Compound & Symmetry & Case & Functional & Result & expt. \\
\hline
Ga$_4$PAs$_2$Sb & #82 & - & optB88-vdW & calculated lowest direct band-gap energy E$_{dir}$ 0.306 eV & - \\
Be3Hg2ZnSe6 & P3m1 & - & HSE06 & calculated lowest direct band-gap energy E$_{dir}$ 0.900 eV; harmonic average of the effective mass of holes over crystal directions 0.385 m0 & - \\
In$_2$BaO$_4$ & #227 & under 6 GPa & DSH & calculated lowest direct band-gap energy E$_{dir}$ 4.710 eV & In2BaO4 (monoclinic, P21/c) at ambient pressure: band gap 2.8 eV (powder, diffuse reflectance) \\
double perovskite strontium aluminum tantalate & #225 & under 4 GPa & DD-PBE0 & calculated lowest direct band-gap energy E$_{dir}$ 5.774 eV & - \\